| crystal | space group | case | functional | remark | atomic volume [Å³/atom] | expt. |
|---|---|---|---|---|---|---|
| orthorhombic barium hydride | Pnma | - | MACE-MPA-0 (machine-learned potential) | - | 18.3 | volume = 18.54 Å³/atom (diffraction) |
| tetragonal CsHg$_{4}$As$_{3}$ | P4/mmm | - | PET-MAD-S 1.6 (machine-learned potential) | doubtful: it relaxed to a cell whose proportions differ from the given one's by over 8% | 28.9 | - |
| triclinic calcium carbide | P$\bar{1}$ | P$\bar{1}$ (form 1) before relaxation | PET-OMat-S (machine-learned potential) | - | 16.1 | volume = 16.32 Å³/atom (diffraction) |
| cubic InTiO$_{3}$ | Pm$\bar{3}$m | - | revPBE | - | 12.2 | - |
| GaSc5N6 | Cm | - | DFT (PBE) | - | 13.3 | - |
| Sc3Al2N5 | R-3m | -1.5% uniaxial strain along [0001] | PET-MAD-S 1.6 (machine-learned potential) | - | 9.9 | - |
| SrCaSTe | R3m | - | DFT (PBE) | - | 30.1 | - |
| NiAs-type NiBi | P63/mmc | +0.8% biaxial strain in the (11-20) plane | DFT (PBEsol) | - | 19.0 | - |